ZrNb3Si2 (Fmm2) by DFT (r2SCAN) => lattice constant a 5.153 Å, lattice constant b 8.967 Å, lattice constant c 8.794 Å, density 6.965 g/cm³, mean distance to the nearest neighbour 2.645 Å, shortest distance from Nb to its first shell of neighbours 2.660 Å
C14H10N4 (P-1) by r2SCAN+D3(BJ) => lattice constant a 6.291 Å, lattice constant b 6.690 Å, lattice constant c 7.016 Å, density 1.481 g/cm³, mean distance to the nearest neighbour 1.163 Å; vs experimental value: a = 6.359, b = 6.931, c = 7.068 Å (296 K, on the paper's own axes)
HfTi3Co2Au2 (Cm), at 15 GPa by DFT (r2SCAN) => lattice constant a 10.63 Å, lattice constant b 8.445 Å, lattice constant c 5.860 Å, density 11.91 g/cm³, mean distance to the nearest neighbour 2.425 Å, shortest distance from Au to its first shell of neighbours 2.595 Å
ScSiSe3 (R-3), +3% biaxial strain in the (0001) plane by HSE06+D3 => lattice constant a 6.667 Å, lattice constant c 20.22 Å, density 3.967 g/cm³, mean distance to the nearest neighbour 2.381 Å, shortest distance from Se to its first shell of neighbours 2.299 Å, longest distance from Se to its first shell of neighbours 2.299 Å